Computed values

Task: estimate the PBEsol result for B2 FeSi (-2% (111) biaxial strain) (remark: without LO-TO splitting).
Answer: highest-frequency Γ mode without LO–TO splitting 374 cm⁻¹
As measured, unstrained FeSi (cubic B20, P213) has a highest zone-centre phonon of 454 cm⁻¹ (single crystal, 4 K, far-infrared reflectivity).